Computed values

In experiments on GeTe2 (phase not stated), the optical gap is 0.84 eV (film, annealed at 60 °C, partly crystallised, Tauc plot). DFT-HSE06 predicts that tetragonal germanium ditelluride (I4/mcm, tetragonal) has a calculated energy gap of 0.00 eV.
Experimentally, GaS (3-layer polytype, R-3m) has a band gap of 2.55 eV (film, room-temperature photoluminescence). MN12-SX gives GaS (R-3m) (-2% biaxial strain in the (10-10) plane) a calculated energy gap of 2.46 eV.
DFT-PBEsol gives rhombohedral CrV<sub>4</sub> (R-3m, rhombohedral) (-3% [0001] uniaxial strain) a calculated energy gap of 0.00 eV.
As measured, unstrained MnSe (NaCl type, Fm-3m) has a band gap of 2.5 eV. DFT-HSE06 gives trigonal manganese selenide (P-3m1, trigonal) (-2% biaxial strain parallel to (0001)) a calculated energy gap of 2.62 eV.
As measured, CdGeAs2 (I-42d) has a band gap of 0.56 eV (295 K, infrared transmission). DFT-r2SCAN gives tetragonal cadmium germanium arsenide (P-4m2, tetragonal) a calculated energy gap of 0.00 eV.
SG4 gives tetragonal Ba<sub>3</sub>CaIr<sub>4</sub>Ta<sub>4</sub> (I4mm, tetragonal) a calculated energy gap of 0.00 eV.
Experiment gives YH3 (hexagonal, P-3c1) a band gap of 2.6 eV. HLE17 gives YH3 (Pmmn) a calculated energy gap of 1.82 eV.
DFT-HSE06 gives monoclinic BaPt<sub>2</sub>SrZn<sub>3</sub> (Cm, monoclinic) a calculated energy gap of 0.00 eV.
DFT (LDA) gives alpha-SrSiO3 (C2/c) a calculated energy gap of 4.61 eV.
DD-PBE0 predicts that orthorhombic Cd<sub>4</sub>SSe<sub>3</sub> (Pmm2, orthorhombic) has a calculated energy gap of 1.63 eV.
DFT-HSE06 gives trigonal Ga<sub>2</sub>In<sub>5</sub>N<sub>8</sub>Sb (P3m1, trigonal) a calculated energy gap of 0.00 eV.
GW (G0W0@r2SCAN) gives orthorhombic CdSe<sub>3</sub>TeZn<sub>3</sub> (Imm2, orthorhombic) a calculated energy gap of 1.64 eV.
PBEsol+DMFT predicts that rhombohedral CoIrZr<sub>2</sub> (R-3m, rhombohedral) (constrained to the Ti<sub>2</sub>IrCo lattice) has a calculated energy gap of 0.00 eV.
DFT-HSE06 gives HoTlSe2 (R-3m) (remark: doubtful) a calculated energy gap of 1.41 eV.
DFT-HSE06 gives rhombohedral Br<sub>6</sub>PtSr (R-3, rhombohedral) (constrained to the SrNiBr<sub>6</sub> lattice) a calculated energy gap of 2.48 eV.
DFT-PBEsol gives Sc2AuGa3 (P3m1) (+1.8% shear strain between [0001] and [11-20]) a calculated energy gap of 0.00 eV.